Calculated properties

* PtMg2 (Fm-3m, no. 225): rSCAN volume per atom 20.2 A^3/atom
* CuCdAlO3 (P3m1), at 8 GPa: r2SCAN a-axis length 2.907 Å, cell parameter along the c axis 8.283 Å, crystal density 6.875 g cm⁻³, avg. NN distance r_NN 2.028 Å, mean Al-site bond distance (CN = 6) 1.933 Å
* W3MoO8, 2D form: HSE06@PBE theoretical band gap E_g 2.07 eV
* HfSnGe4Si2O16 (C2/m, no. 12), +3% shear, axes [001] and [010]: HSE06@PBE theoretical smallest direct gap 4.015 eV
* SrCu2O3 (Cmmm, no. 65), -3.6% (010) biaxial strain: PET-MAD-S 1.6 (machine-learned potential) volume per atom 12.5 A^3/atom
* Zr2HfSnTe8, 2D form, biaxial strain ε_∥ = +0.8%: PBE (remark: doubtful) DOS within ~0.2 eV of E_F 0.320 states/eV per atom
* GeZr2O6 (C2, no. 5), under uniaxial strain of +1% in the [001] direction: PBE (remark: doubtful) directional harmonic mean hole mass ⟨1/m_h*⟩⁻¹ 3.758 m_e
* ZrSSe, 2D form, biaxial strain ε_∥ = +1%: GFN1-xTB (tight binding) (remark: without LO-TO splitting) highest optical phonon frequency at Γ 264 cm^-1
* In2PAs (R-3m, no. 166): GFN1-xTB (tight binding) G_VRH 40.66 GPa, VRH Young's modulus 106.9 GPa, elastic modulus C11 155.3 GPa, elastic modulus C12 47.98 GPa, elastic modulus C13 85.80 GPa, elastic modulus C33 113.0 GPa
* NiCuAl (P3m1): PBEsol a-axis length 2.648 Å, cell parameter along the c axis 5.960 Å, crystal density 6.848 g cm⁻³, avg. NN distance r_NN 2.458 Å, distance from copper to the closest atom in its first coordination shell 2.513 Å, maximum first-shell bond length around copper 2.648 Å
* SbB3N4 (Pmm2, no. 25), pressurized to 1.5 GPa: rev-vdW-DF2 theoretical band gap E_g 0.00 eV
* Li3NbS4 (P-43m, no. 215): PBEsol volume per atom 27.1 A^3/atom
* NbWMo2S8 (Imm2, no. 44), +1.5% (010) biaxial strain: GFN1-xTB (tight binding) DOS within ~0.4 eV of E_F 0.315 states/eV per atom
* WTi2CrN4 (P-3m1, no. 164): PBE (remark: not the ground state) crystal density 8.357 g cm⁻³, avg. NN distance r_NN 2.123 Å, a-axis length 2.867 Å, cell parameter along the c axis 10.82 Å, mean Ti-site bond distance (CN = 6) 2.152 Å
* CaHfAu10 (P6/mmm, no. 191), using the CaHfPd10 cell parameters: vdW-DF2 DOS within ~0.4 eV of E_F 0.434 states/eV per atom
* Sr2YTaO6 (Amm2): PBE (remark: doubtful: it includes the strain energy of another functional's geometry) formation energy per atom -3.08 eV atom⁻¹
* SrBaHf2O6 (P4/mmm, no. 123), -0.8% (110) biaxial strain: CHGNet 0.3.0 (machine-learned potential) (remark: without LO-TO splitting) highest optical phonon frequency at Γ 702 cm^-1
* KSr2AsI2 (P-6m2, no. 187), using the RbSr2AsI2 cell parameters: PBE theoretical band gap E_g 0.96 eV
* zinc aluminum selenide (I-4, no. 82): PET-OMAD-S (machine-learned potential) G_VRH 26.74 GPa, VRH Young's modulus 65.96 GPa, elastic modulus C11 61.10 GPa, elastic modulus C12 27.67 GPa, elastic modulus C13 31.43 GPa, elastic modulus C33 68.85 GPa
* cubic stannous telluride, +1.5% (0001) biaxial strain: PET-OMat-S (machine-learned potential) volume per atom 33.4 A^3/atom [measured: unstrained SnTe (Fm-3m): volume 31.11 Å³/atom (diffraction)]
* BaNaAgSnSe4 (C2), at 2 GPa: PBEsol0 theoretical band gap E_g 2.19 eV
* Sn4SSe7 (C2, no. 5): r2SCAN mean Sn-site bond distance (CN = 4) 2.531 Å
* silver mercuric iodide (I-4, no. 82), +2.4% (001) biaxial strain: PET-OMat-S (machine-learned potential) volume per atom 40.8 A^3/atom [measured: unstrained Ag2HgI4 (I-4): volume 36.01 Å³/atom (diffraction)]
* Pb3Zr2TiO9 (Amm2, no. 38), -0.5% (001) biaxial strain: PBE maximum first-shell bond length around zirconium 2.286 Å, out-of-plane strain normal to (001) 0.454 %